Computed values

K2Se3 (space group Cmc21) by CHGNet 0.3.0 (machine-learned potential) (remark: doubtful: it relaxed to a cell whose proportions differ from the given one's by over 8%) -> V/N 33.7 Å³ per atom [experimental value: volume 30.89 Å³/atom (diffraction)]
β-Li2SO4 (space group P21/c), -1.5% uniaxial strain along [010] by GGA-PBEsol -> V/N 11.8 Å³ per atom [experimental value: unstrained Li2SO4 (P21/c): volume 11.70 Å³/atom (diffraction)]
TiPBr (space group P3m1), -1% biaxial strain in the (0001) plane by PBE+D3(BJ) -> V/N 20.4 Å³ per atom
NaLiSbNbS6 (space group R3), +1.5% uniaxial strain along [0001] by GGA-PBE -> V/N 25.8 Å³ per atom
Sr2AgTlO4 (space group P4/mmm) by AM05 -> V/N 19.2 Å³ per atom
L10 TiAl, pressurized to 9 GPa by GGA-PBEsol -> V/N 14.8 Å³ per atom
LaYSc₂O₆ (space group P4/mmm) by GGA-PBEsol -> V/N 12.8 Å³ per atom
CuAlTi₂O₆ (space group R3), +1.2% equibiaxial strain in (0001) by r²SCAN -> V/N 9.9 Å³ per atom
Cd2OS (space group P3m1) by MACE-MPA-0 (machine-learned potential) -> V/N 21.3 Å³ per atom
Sn₂S₃Se (space group P3m1), +3% equibiaxial strain in (112̄0) by PET-OMat-S+D3(BJ) (machine-learned potential) -> V/N 24.6 Å³ per atom
Ni₃IrGe₂Si₂ (space group I4mm), -3% axial strain in the [110] direction by GGA-PBE -> V/N 13.1 Å³ per atom
In₂TlScI₆ (space group Fm3̄m), pressurized to 8 GPa by LDA -> V/N 33.5 Å³ per atom
GeSi₅ (space group Pmma) by GFN1-xTB (tight binding) -> V/N 22.4 Å³ per atom
MnNiAlSn (space group F4̄3m) by PET-OMat-S (machine-learned potential) -> V/N 15.7 Å³ per atom
wurtzite InSb (space group P6₃mc) by PET-OMAD-S+D3(BJ) (machine-learned potential) -> V/N 33.3 Å³ per atom [experimental value: InSb (F-43m): volume 33.85 Å³/atom (diffraction)]
SiGe (space group R3̄m), -2% equibiaxial strain in (0001) by SevenNet-l3i5 (machine-learned potential) -> V/N 21.3 Å³ per atom
CsCl-type TiCu, starting model isostructural with CsCl by EAM (force field) -> V/N 14.7 Å³ per atom [experimental value: TiCu (P4/mmm): volume 14.08 Å³/atom (diffraction)]
ZrGeO4 (space group P21/c) by rigid-ion Morse (force field) -> V/N 11.0 Å³ per atom [experimental value: ZrGeO4 (I41/a): volume 10.41 Å³/atom (diffraction)]
InGa2N3 (space group Cm), +1% biaxial strain in the (100) plane by GGA-PBE -> V/N 13.3 Å³ per atom
SnGeO₄ (space group Cmmm), +0.75% equibiaxial strain in (001) by MACE-MPA-0 (machine-learned potential) -> V/N 11.2 Å³ per atom
Cd3MgSe3Te (space group P3m1) by PET-MAD-S 1.6 (machine-learned potential) -> V/N 29.9 Å³ per atom
NiIn₄ (space group Ccce), +1% equibiaxial strain in (001) by SevenNet-l3i5 (machine-learned potential) -> V/N 23.4 Å³ per atom
InAl₃AsP₃ (space group Cm) by PET-OMat-S (machine-learned potential) -> V/N 22.8 Å³ per atom
ZnSe by PBE+D3(BJ) -> V/N 23.3 Å³ per atom [experimental value: volume 22.76 Å³/atom (diffraction)]
CO2 (space group P42/mnm) by GGA-PBEsol -> V/N 9.0 Å³ per atom [experimental value: CO2 (Pa-3): volume 14.82 Å³/atom (150 K, diffraction)]
spinel CdCr₂S₄ (space group Fd3̄m), magnetic ordering: ferromagnetic by LDA -> V/N 18.1 Å³ per atom [experimental value: CdCr2S4 (Fd-3m): volume 19.05 Å³/atom (diffraction)]
L12 TaCo3 (space group Pm-3m) by PET-MAD-S 1.6 (machine-learned potential) -> V/N 11.7 Å³ per atom [experimental value: volume 12.36 Å³/atom (diffraction)]
SnPb3S4 (space group Cmmm) by GGA-PBEsol -> V/N 25.2 Å³ per atom
Zr₂Au₃In₃ (space group Amm2) by GGA-PBE -> V/N 20.7 Å³ per atom
PbCdSe₂ (space group R3m), pressurized to 2 GPa by GGA-PBEsol -> V/N 31.3 Å³ per atom
hcp Sn by PET-OMat-S (machine-learned potential) -> V/N 27.8 Å³ per atom [experimental value: Sn (I41/amd): volume 27.05 Å³/atom (diffraction)]
CoPtNi₂Si₄ (space group Pm), +2.4% equibiaxial strain in (001) by r²SCAN -> V/N 13.0 Å³ per atom